| Compound | Space group | System | Method | Result | expt. |
|---|---|---|---|---|---|
| VPdPt | Pmmn | 2 + 2 superlattice | r²SCAN | average distance between Pd and its 12 nearest neighbours 2.728 Å | - |
| Hf2CrZn | P4/mmm | - | LDA | N(E) within ~0.4 eV of EF 1.088 states/eV per atom | - |
| BaAgSb | P63/mmc | - | r²SCAN | volume 32 Å³/atom | volume 30.99 Å³/atom (diffraction) |
| YLuH2ClI3 | P3m1 | periodic 1/1 multilayer | MGGAC | effective mass of electrons 1.10 m0 | - |
| CsBaSb | P63/mmc | - | HSEsol | hole effective mass (harmonic mean over directions) 0.166 m0; polycrystalline shear modulus in the Voigt-Reuss-Hill approximation 17.08 GPa; isotropic Young's modulus in the Voigt–Reuss–Hill (VRH) scheme 41.51 GPa; C11 48.77 GPa; C12 18.65 GPa; C13 11.46 GPa | - |
| Nb2SnSiAs2 | P21/m | periodic 2/2 multilayer | MGGAC | computed E_gap 0.0 eV | - |
| ordered Ta0.5Nb0.5Al3 | P4/nmm | periodic 2/2 multilayer | PET-OMAD-S (machine-learned potential) | polycrystalline shear modulus in the Voigt-Reuss-Hill approximation 84.66 GPa; isotropic Young's modulus in the Voigt–Reuss–Hill (VRH) scheme 205.3 GPa; Hill-averaged Poisson ratio 0.212; aggregate compressional wave velocity VP 6.326 km s⁻¹; polycrystalline transverse sound velocity 3.824 km s⁻¹; Debye temperature derived from elastic moduli 503.4 K | - |
| BaSrCaIn2Sb4 | Cm | periodic 1/1 multilayer | MACE-MPA-0 (machine-learned potential) | polycrystalline shear modulus in the Voigt-Reuss-Hill approximation 11.62 GPa; isotropic Young's modulus in the Voigt–Reuss–Hill (VRH) scheme 30.60 GPa; maximum zone-centre vibrational frequency of the computational cell 168.2 1/cm; Hill-averaged Poisson ratio 0.316; aggregate compressional wave velocity VP 2.843 km s⁻¹; polycrystalline transverse sound velocity 1.473 km s⁻¹ | - |
| YGa2 | C2/m | - | PET-OMAD-S (machine-learned potential) | volume 20 Å³/atom | YGa2 (P6/mmm): volume 21.10 Å³/atom (diffraction) |
| CdNiSn2N4 | P2221 | periodic 2/2 multilayer | GGA-PBEsol | optical reflectivity at a wavelength of 589 nm 25.42 %; optical constant n at 589 nm 2.595; extinction coefficient κ (λ = 589 nm) 0.997; optical constant n at 193 nm 2.119; extinction coefficient κ (λ = 193 nm) 1.374 | - |
| MoAu3 | I4/mmm | - | LDA | N(E) within ~0.4 eV of EF 0.939 states/eV per atom; spin polarization P close to the Fermi level 11.13 %; maximum local spin moment 0.520 μB | - |
| IrGe | Pnma | - | LAK | optical reflectivity at a wavelength of 589 nm 42.31 %; extinction coefficient κ (λ = 589 nm) 1.966; optical constant n at 193 nm 2.322; extinction coefficient κ (λ = 193 nm) 2.536 | - |
| dimanganese nitride (Mn2N) | Pnnm | - | r²SCAN | N(E) within ~0.4 eV of EF 0.490 states/eV per atom; spin polarization P close to the Fermi level -16.64 %; maximum local spin moment 2.488 μB | Mn2N (ξ-Fe2N type, Pbcn): ordered moment 1.4 μB (for Mn, 230 K, neutron diffraction) |
| ordered Zr0.5Ti0.5Mn2 | F-43m | - | BLYP | net magnetization 0.4 μ_B/atom | - |
| Eu2HFCl2 | P-4m2 | periodic 1/1 multilayer | SevenNet-0 (machine-learned potential) | bulk modulus 45 GPa | - |
| Pb2Hg2S3Se | R3m | - | r²SCAN | volume 24 Å³/atom | - |